Calculated properties

crystal & space group & case & theory & remark & result & experimental value \\
\hline
δ′-NbN & P63/mmc & +1% uniaxial strain along [0001] & MACE-MPA-0 (machine-learned potential) & without LO-TO splitting & top zone-centre optical mode 601 cm-1 & - \\
orthorhombic TaZrSi2 & Pmm2, #25 & - & DFT-r2SCAN & - & DOS within ~0.2 eV of E_F 0.488 states/eV per atom; average Fermi velocity 6.118 10⁵ m/s & - \\
orthorhombic Al3InP2As2 & Pmm2, #25 & +3% isotropic strain within the (010) plane & DFT-PBE & - & average volume per atom 24.5 Å^3/atom & - \\
W2SSe3 & P3m1 & - & GFN1-xTB (tight binding) & - & average volume per atom 18.3 Å^3/atom & - \\
tetragonal TiCaO3 & P4mm, #99 & - & PBE0 & - & calculated E_g 4.62 eV & TiCaO3 (Pnma): band gap 3.6 eV (approximate) \\
trigonal ReMoS2Se2 & P3m1, #156 & pressurized to 3 GPa & optB88-vdW & - & average volume per atom 18.3 Å^3/atom & - \\
monoclinic Al4Mg3 & C2/m, #12 & (001) in-plane biaxial strain of +2%, no out-of-plane cell relaxation & DFT (LDA) & - & DOS at the Fermi level 0.397 states/eV per atom; strain energy per atom 6.094 meV atom⁻¹; mean in-plane stress σ_∥ (positive = tensile) 2.470 GPa & - \\
GaInAsSb & Pmm2 & - & DFT (LDA) & without LO-TO splitting & top zone-centre optical mode 230 cm-1 & - \\
monoclinic NbTaSc2O8 & P2, #3 & shear strain of +6.75% between the [010] and [100] directions & DFT-r2SCAN & doubtful & direction-averaged hole mass m_h (harmonic mean) 3.268 m_0 & - \\
L12-ordered PtFe3 & - & - & CHGNet 0.3.0 (machine-learned potential) & - & average volume per atom 13.0 Å^3/atom & volume 14.49 Å³/atom (diffraction) \\
orthorhombic VZrN2 & Imm2, #44 & - & DFT-r2SCAN & - & DOS within ~0.2 eV of E_F 0.216 states/eV per atom; average Fermi velocity 1.819 10⁵ m/s; spin polarisation in the vicinity of the Fermi level -62.78 %; maximum local spin moment 0.688 μB & - \\
ReSnSe4 & P-6m2 & - & PBE+D3(BJ) & - & DOS within ~0.2 eV of E_F 0.529 states/eV per atom; direction-averaged Drude plasma frequency 2.242 eV; bare in-plane plasma frequency ω_p,ab 2.592 eV; unscreened plasma frequency along c 1.282 eV; ρ_0λ averaged over transport directions 28.92 10⁻¹⁶ Ω m²; ρ_0λ within the basal plane 21.38 10⁻¹⁶ Ω m² & - \\
SnGe & P63/mmc & - & DFT-r2SCAN & doubtful & relative energy vs. the P2/c polymorph 26.71 meV atom⁻¹ & - \\
trigonal TiHf2C3 & P-3m1, #164 & +0.75% isotropic strain within the (0001) plane & DFT-PBE & - & DOS within ~0.2 eV of E_F 0.148 states/eV per atom; strain energy per atom 2.029 meV atom⁻¹; mean in-plane stress σ_∥ (positive = tensile) 3.845 GPa & - \\
cubic MoWO6 & Fm-3m, #225 & +1% isotropic strain within the (001) plane & DFT-PBEsol & doubtful: the gap is so narrow that the bands may be crossed or inverted & calculated E_g 0.13 eV & - \\
orthorhombic TaBiPb2O6 & Amm2, #38 & +1% isotropic strain within the (001) plane & DFT-PBEsol & - & direction-averaged hole mass m_h (harmonic mean) 0.581 m_0; strain energy per atom 1.256 meV atom⁻¹; mean in-plane stress σ_∥ (positive = tensile) 1.263 GPa & - \\